{"formula": "Rh2S3", "sg": "R-3", "xc": "DFT (r2SCAN)", "volume [A^3/atom]": 17.4, "observed": "Rh2S3 (Pbcn): volume = 15.54 Å³/atom (diffraction)"}
{"formula": "NbP3", "sg": "Pnma", "xc": "DFT (r2SCAN)", "volume [A^3/atom]": 16.4}
{"formula": "GeSi₂O₆", "sg": "C2", "xc": "DFT (r2SCAN)", "volume [A^3/atom]": 12.9}
{"formula": "Mg₆SrSi₄", "sg": "R3̄c", "xc": "DFT (r2SCAN)", "volume [A^3/atom]": 21.5}
{"formula": "cubic antiperovskite BiSr₃N", "xc": "r²SCAN+rVV10", "volume [A^3/atom]": 28.1}
{"formula": "Ba₂Sb₂HCl", "sg": "Pm", "xc": "r²SCAN+rVV10", "volume [A^3/atom]": 29.9}
{"formula": "Au₇Cu₂PtCoO₂", "sg": "P3m1", "xc": "r²SCAN+rVV10", "volume [A^3/atom]": 14.3}
{"formula": "Cu₂SrSiSe₄", "sg": "I222", "xc": "DFT (PBE)", "volume [A^3/atom]": 24.2}
{"formula": "rubidium tellurite", "sg": "P3̄", "xc": "DFT (r2SCAN)", "volume [A^3/atom]": 22.9, "observed": "Rb2TeO3 (C2/m): volume = 22.73 Å³/atom (diffraction)"}
{"formula": "SrBaH₂I₂", "sg": "P4mm", "xc": "DFT (r2SCAN)", "volume [A^3/atom]": 27.8}
{"formula": "ZnBeRh₂Mg₂", "sg": "P4/mmm", "xc": "DFT (r2SCAN)", "volume [A^3/atom]": 14.2}
{"formula": "KCsI₂", "sg": "Fm3̄m", "xc": "r²SCAN+rVV10", "volume [A^3/atom]": 42.9}
{"formula": "Pd₂SbTe", "sg": "P6̄m2", "xc": "DFT (r2SCAN)", "volume [A^3/atom]": 21.3}
{"formula": "magnesium orthotellurate", "sg": "R3̄", "xc": "hybrid DFT (HSE06)", "volume [A^3/atom]": 11.0}
{"formula": "tungsten sulfoselenide", "sg": "P6̄m2", "xc": "optB86b-vdW", "volume [A^3/atom]": 19.3}
{"formula": "fluorite-type ScH2", "sg": "Fm-3m", "xc": "DFT (r2SCAN)", "volume [A^3/atom]": 9.0, "observed": "volume = 9.12 Å³/atom (diffraction)"}
{"formula": "Ga₃ScO₃N₂", "sg": "P6₃/mmc", "xc": "hybrid DFT (HSE06)", "volume [A^3/atom]": 11.2}
{"formula": "Zr3CCl4", "sg": "P3m1", "xc": "vdW-DF3-opt2", "volume [A^3/atom]": 19.3}
{"formula": "Ca2IrH4", "sg": "I4/mmm", "xc": "DFT (PBEsol)", "volume [A^3/atom]": 12.7}
{"formula": "ReMnTl₂Cl₆", "sg": "I4/m", "xc": "r²SCAN+rVV10", "volume [A^3/atom]": 23.3}
{"formula": "BeNa₂SiSe₄", "sg": "I4̄2m", "xc": "DFT (r2SCAN)", "volume [A^3/atom]": 21.5}
{"formula": "NaLi2Sb", "sg": "I-4m2", "xc": "DFT (r2SCAN)", "volume [A^3/atom]": 20.1}
{"formula": "CeCl₂F₆", "sg": "I4̄2m", "xc": "r²SCAN+rVV10", "volume [A^3/atom]": 15.3}
{"formula": "Bi₂Pd₃K", "sg": "P6/mmm", "xc": "DFT (r2SCAN)", "volume [A^3/atom]": 24.1}
{"formula": "Hg2MoO4", "sg": "Pnna", "case": "no spin", "xc": "r²SCAN+rVV10", "volume [A^3/atom]": 18.1}
{"formula": "sodium orthoborate", "sg": "Pnnm", "xc": "DFT (r2SCAN)", "volume [A^3/atom]": 11.9, "observed": "Na3BO3 (P21/c): volume = 12.18 Å³/atom (diffraction)"}
{"formula": "Sc2Ni2In", "sg": "P4/mbm", "xc": "DFT (r2SCAN)", "volume [A^3/atom]": 16.9}
{"formula": "ZnAu₂Ti", "sg": "Fm3̄m", "xc": "DFT (r2SCAN)", "volume [A^3/atom]": 16.2}
{"formula": "Lu2(NO2)Cl5", "sg": "Cm", "xc": "rev-vdW-DF2", "volume [A^3/atom]": 25.0}
{"formula": "ZnCd₂Li₂", "sg": "P4/m", "xc": "DFT (r2SCAN)", "volume [A^3/atom]": 17.0}
{"formula": "GaAuBa", "sg": "P6̄m2", "xc": "DFT (r2SCAN)", "volume [A^3/atom]": 28.3}
{"formula": "ThZnAsN", "sg": "R-3m", "xc": "DFT (r2SCAN)", "volume [A^3/atom]": 19.2}